First-principles data

Formula, Space group, System, experiment, Functional, Remark, Result
NiMnLi2O4, I-4m2, "Ni_Mn (q = 0) defect, 32-atom supercell", -, DFT-PBE, -, mean outward shift of the defect site's first shell of neighbours 0.067 Å; largest shift of a host atom 0.076 Å
ferrous selenide, P4/nmm, "2D sheet, 2-layer-thick film", -, DFT (LDA), doubtful, density of states within about 0.2 eV of the Fermi level 0.740 states/eV per atom
BiSbSeTe2, P1, "Pb substituting for Bi (next to 4 Se and 2 Te), 1 in 6", -, PET-OMat-S (machine-learned potential), doubtful: it includes the strain energy of another functional's geometry, substitution energy -0.22 eV
theta-aluminium oxide, -, -, band gap = 7.4 eV (θ), HSE06@PBE, -, computed band gap 6.49 eV
WNbSi4, P-1, -, -, DFT-r2SCAN, -, density of states within about 0.4 eV of the Fermi level 0.243 states/eV per atom; shear modulus (Hill average) 172.4 GPa; Young's modulus (Hill average) 403.7 GPa; Poisson's ratio (Hill average) 0.171; longitudinal speed of sound in a polycrystal 7.514 km/s; transverse speed of sound in a polycrystal 4.734 km/s
hcp Ru, P63/mmc, "(0001) surface, 17.2 Å film", -, PBEsol+SOC, doubtful: it includes the strain energy of another functional's geometry, surface energy 3.03 J/m2
NaSnBi2, P4/mmm, -, -, DFT-r2SCAN, -, density of states within about 0.4 eV of the Fermi level 0.459 states/eV per atom
NiCo2Fe3, P4/mmm, -, -, DFT-PBE, -, volume 11.5 Å³/atom
MoTiN, C2/c, -, -, DFT-r2SCAN, -, density of states within about 0.4 eV of the Fermi level 0.544 states/eV per atom
luzonite-type Ga3InN4, -, -, -, DFT-PBEsol, -, energy of mixing from InN and GaN in the F-43m structure 41.77 meV/atom
Al5GaSb6, Pm, -, -, PBE+D3(BJ), -, computed widest gap near the Fermi level 0.982 eV; computed gap between filled and empty levels 0.982 eV
yttrium orthoniobate, P2/c, "(001) face, 10.6-Å-thick slab", -, DFT (LDA), doubtful: it includes the strain energy of another functional's geometry, surface energy 1.45 J/m2
LaRbO2, R-3m, "(11-20) face, 5.6-Å-thick slab", -, DFT-PBE, -, computed smallest direct gap 1.411 eV
In2AlSc5N8, P2, -, -, DFT-PBEsol, -, volume 11.2 Å³/atom
Co2Rh, Immm, "(010) face, 5.4-Å-thick slab", -, DFT-PBEsol, -, net moment 1.56 μB/atom
GeSe2, Fdd2, -, GeSe2 (P21/c): band gap = 2.5 eV (crystalline), revTPSS, -, computed smallest direct gap 1.797 eV
NbTaS2Se2, -, 2D sheet, -, DFT-PBEsol, -, density of states within about 0.4 eV of the Fermi level 0.498 states/eV per atom
PTeAsSe2, Cm, "sheet, 1 layer", -, HSE06@PBE, -, computed smallest direct gap 0.775 eV
Sr3ZrTi2O9, P-3m1, -, -, DFT-PBEsol, -, energy of formation -3.31 eV/atom
antimony(III) selenide, -, "Se_Sb (q = 0) defect (6-fold site) in a sheet, 30-atom supercell", -, DFT-PBEsol, -, height between the outermost atoms 5.976 Å; mean outward shift of the defect site's first shell of neighbours -0.170 Å; largest shift of a host atom 0.218 Å
Fe4NaSb12, Im-3, "Ni_Fe defect, 12.5% Ni-doped", -, DFT-PBEsol, -, lattice constant a 9.069 Å; mean distance from the doped site to its 6 nearest neighbours 2.560 Å; change in volume per atom -0.167 %
PdAu3, -, "(111) film, about 9 Å thick, with Fe for the outermost Au", -, LDA (VWN), -, computed band gap 0.00 eV
Cd2HgS2Te, P3m1, "(11-20) surface, 4.3 Å film", -, DFT-r2SCAN, -, surface energy 0.21 J/m2
MnLaSi, P4/nmm, -, a = 4.181 Å, DFT-PBE, -, lattice constant a 4.011 Å; lattice constant c 7.810 Å; density 5.867 g/cm³; mean distance to the nearest neighbour 2.630 Å; shortest distance between two atoms 2.417 Å
NiPtGeSi, Pmc21, "(010) face, 17.7-Å-thick slab", -, MACE-MPA-0 (machine-learned potential), -, surface energy 1.45 J/m2
NiPd, -, "film, in (100) orientation,, ~13 Å thick ({111} of the parent cubic lattice), outermost Pd replaced by Cu", -, vdW-DF-C09, -, density of states within about 0.2 eV of the Fermi level 1.466 states/eV per atom; spin polarisation near the Fermi level -74.72 %; largest spin moment on one atom 0.778 μB
Sc3Li2NaN3Cl3, Cm, -, -, DFT-PBEsol, -, shortest distance between two atoms 2.068 Å
chalcopyrite copper aluminum telluride, -, "(110) face, 10.8-Å-thick slab", -, DFT-PBE, -, mean distance to the nearest neighbour 2.581 Å; distance between the film's outermost nuclei 9.415 Å; shortest distance between two atoms 2.521 Å
Ti4AlN3, P63/mmc, -, -, DFT-r2SCAN, -, computed gap between filled and empty levels 0.000 eV
In2Ga2AlP5, Cm, "(010) surface, 6.0 Å film", -, DFT-r2SCAN, -, electron affinity 4.77 eV
manganese diboride, P6/mmm, "vanadium on the manganese site, 1 out of 8", -, DFT-PBEsol, -, lattice constant a 2.986 Å; lattice constant c 2.902 Å; mean distance from the doped site to its 12 nearest neighbours 2.257 Å; change in volume per atom 0.463 %
TiWNi4, C2/m, -, -, PET-OMat-S (machine-learned potential), -, lowest optical phonon at the zone centre (negative if imaginary) 126.3 cm⁻¹